Computed values

crystal	symmetry	system	method	remark	result
Sr2Ga2O5	#14	(100) surface	r²SCAN	perhaps lowered by a distortion	surface formation energy 0.81 J/m2
Hf2TaC3	#12	(10-1) surface	r²SCAN	-	WF 3.50 eV
MgTaCN	#123	-	r²SCAN	-	cell volume per atom 10.6 A^3/atom
La8Ni3CoO16	C2/m	-	r²SCAN	-	incompressibility 136 GPa
Ba2O(O2)	#129	-	r²SCAN	-	incompressibility 69 GPa
Li2MoTe2	#167	-	r²SCAN+rVV10	-	cell volume per atom 24.3 A^3/atom
BaZnSi	#194	-	r²SCAN	-	volumetric mass density 4.75 g/cm^3; energy relative to competing phases -30 meV/atom; energy of cohesion 3.19 eV atom⁻¹; density of states at the Fermi level 0.21 per eV per atom
SrLa2O3S	R3m	-	DD-r²SCANH with spin-orbit coupling	-	DD-r²SCANH direct–fundamental gap difference E_g,dir − E_g 0.35 eV
Zr6AuSn2	#189	-	GGA-PBEsol	-	modulus of rigidity 53 GPa; modulus of elasticity 139 GPa
iron antimonate	#109	-	HSE	-	cell volume per atom 11.0 A^3/atom
LiVMoS4	Pmma	-	r²SCAN	-	modulus of rigidity 44 GPa; modulus of elasticity 109 GPa
Fe8Co16Sn7Si	#225	-	r²SCAN	-	modulus of rigidity 88 GPa; modulus of elasticity 228 GPa
Na3Li4SrAg2Mg2Te8	#5	(22-1) surface	r²SCAN	-	surface formation energy 0.27 J/m2
SrCa2(OH)F5	#166	-	an estimate of Eu²⁺'s light (r²SCAN+U ΔSCF and a learned potential's force constants, scaled to measurement)	-	estimated energy of the Eu(II) 5d → 4f emission transition 2.12 eV
CaPbBi2Mn4Al2O16	P1	(100) surface	r²SCAN+U+rVV10	-	surface formation energy 0.34 J/m2
Ag5In5Sn2(SO4)12	#10	(10-1) surface	r²SCAN	-	surface formation energy 0.36 J/m2